Computed values

Crystal & Symmetry & System & Theory & Remark & Result & observed \\
\hline
HfNb5N6 & P-6m2 & - & PBEsol & - & computed band gap 0.0 eV & - \\
RhSn2 & I4/mcm & +2% biaxial strain in the (001) plane & PBEsol & - & volume per atom 20 A^3/atom & unstrained RhSn2 (I4/mcm): volume 19.37 Å³/atom (diffraction) \\
Zr₆AuP₂ & P-62m & - & MS2 & doubtful: it includes the strain energy of another functional's geometry & ΔEf -0.8 eV atom⁻¹ & - \\
AgCuV₂O₄ & P-6m2 & - & PET-OMat-S (machine-learned potential) & doubtful: it relaxed to a cell whose proportions differ from the given one's by over 8% & lowest optical phonon frequency at Γ (imaginary shown as negative) 47.06 cm^-1 & - \\